[DFT (PBEsol)] AuCuLaO4Y (#187), Mn-for-Cu substitution, 1 in 6: cell parameter a = 3.690 Å, cell length c = 23.12 Å, average bond length at the dopant site (2 nearest neighbors) = 1.821 Å, volumetric strain based on volume per atom = 0.256 %
[DFT (PBEsol)] C15 Fe2Zr, Mn-for-Fe substitution, 1 in 16: cell parameter a = 6.930 Å, average bond length at the dopant site (6 nearest neighbors) = 2.456 Å, volumetric strain based on volume per atom = 0.057 %
[DFT (PBEsol)] AlHf2Zr3 (#155), Ta-for-Hf substitution, 1 in 8: cell parameter a = 5.411 Å, cell length c = 14.80 Å, average bond length at the dopant site (12 nearest neighbors) = 3.077 Å, volumetric strain based on volume per atom = -0.918 %
[DFT (PBE)] KBr (potassium bromide) (#166), Ba-for-K substitution, under -2.4% of biaxial strain in the (111) plane, 25% Ba: cell parameter a = 4.611 Å, cell length c = 12.37 Å, average bond length at the dopant site (6 nearest neighbors) = 3.367 Å
[rVV10] S2Se3Te3Zr4 (#156): cell parameter a = 3.787 Å, cell length c = 26.36 Å
[DFT (PBEsol)] PbCdSSe (R3m), Sb substituting for Pb, 1 in 7: cell parameter a = 4.077 Å, cell length c = 23.00 Å, average bond length at the dopant site (3 nearest neighbors) = 2.639 Å, volumetric strain based on volume per atom = -0.622 %
[DFT (PBE)] GePdTi (#157): cell parameter a = 6.650 Å, cell length c = 3.726 Å
[r2SCAN meta-GGA] Fe2Se3O9 (P63/m) (remark: not the ground state): cell parameter a = 7.902 Å, cell length c = 7.345 Å [lab value: a = 7.872, c = 7.326 Å (293 K, diffraction)]
[DFT-LDA] Ag2O, (111) film, about 8 Å thick: cell parameter a = 6.561 Å, avg. NN distance r_NN = 2.021 Å, thickness d from the bottommost to the topmost atom = 6.677 Å
[PBE+D3(BJ)] Sb2Te3 (antimony telluride) (#166), As-for-Te substitution (6-fold site), 4.76% As: cell parameter a = 4.244 Å, cell length c = 30.00 Å, average bond length at the dopant site (6 nearest neighbors) = 2.958 Å, volumetric strain based on volume per atom = -0.857 %
[DFT (PBEsol)] MgCdSSe (P3m1): cell parameter a = 4.170 Å, cell length c = 6.733 Å, D_calc = 4.058 g/cc, avg. NN distance r_NN = 2.497 Å, min. internuclear distance = 2.448 Å
[DFT (PBE)] O6PbSrTi2 (#99), Bi-for-Ti substitution (site 2 of 2), 12.5% Bi: cell parameter a = 3.891 Å, cell length c = 9.195 Å, average bond length at the dopant site (5 nearest neighbors) = 2.175 Å, volumetric strain based on volume per atom = 10.25 %
[DFT (PBEsol)] CdO3Zn2 (#44): cell parameter a = 3.312 Å, unit-cell edge length b = 10.04 Å, cell length c = 4.741 Å, D_calc = 6.131 g/cc, avg. NN distance r_NN = 2.006 Å, min. internuclear distance = 1.964 Å
[r2SCAN meta-GGA] Al5As6Ga (#25), S-for-As substitution (site 3 of 4), 1 in 24: cell parameter a = 4.018 Å, unit-cell edge length b = 12.00 Å, cell length c = 5.662 Å, average bond length at the dopant site (4 nearest neighbors) = 2.476 Å, volumetric strain based on volume per atom = -0.430 %
[DFT (PBE)] InAl3O6 (R3): cell parameter a = 5.005 Å, cell length c = 13.46 Å
[r2SCAN meta-GGA] H6Na2Pt (#225), Pb-for-Na substitution, 1 in 8: cell parameter a = 7.306 Å, average bond length at the dopant site (12 nearest neighbors) = 2.679 Å, volumetric strain based on volume per atom = 2.489 %